DFT results

formula & space group & system & functional & volume per atom [Å³ per atom] & measured \\
\hline
Sc3GaO & Pm-3m & - & LDA & 15.4 & - \\
2H-zinc sulphide & - & (10-10)-plane biaxial strain: +2% & PBEsol+D3 & 19.5 & unstrained ZnS (P63mc): volume = 19.81 Å³/atom (diffraction) \\
PbRuTeO6 & P312 & at 10 GPa & CAM-B3LYP & 13.2 & - \\
In2Al3GaAs4P2 & Cm & external pressure of 4 GPa & LDA & 22.1 & - \\
Zn2Pb3S3Se2 & R-3m & - & GGA-PBEsol & 22.4 & - \\
Cd4Zn3S5Te2 & R3m & - & PET-OMat-S+D3(BJ) (machine-learned potential) & 25.0 & - \\
TiNiPd2 & F222 & - & EAM (force field) & 14.8 & - \\
AgAlSeTe & I212121 & - & BEEF-vdW & 29.0 & - \\
Ta2AlC MAX phase & - & - & LDA & 13.9 & - \\
Cu3Ir4Ga2 & P-3m1 & - & HISS & 13.1 & - \\
ZnN6 & C2 & +1% uniaxial strain along [100] & r²SCAN & 14.1 & - \\
ordered Ga0.6Al0.4P0.6Sb0.4 & Imm2 & (001)-plane biaxial strain: -2% & PET-OMat-S (machine-learned potential) & 23.6 & - \\
Ga2AlAs3 & I-4m2 & external pressure of 1.5 GPa & BEEF-vdW & 23.4 & - \\
Ge3Si2C & I-4m2 & (001)-plane biaxial strain: +1% & GFN1-xTB (tight binding) & 19.9 & - \\
AgAuAl2O4 & P-6m2 & uniaxial [0001] strain of +1% & PBEsol+D3 & 11.0 & - \\
VGeO4 & I-4 & uniaxial [001] strain of -3% & HISS & 18.4 & - \\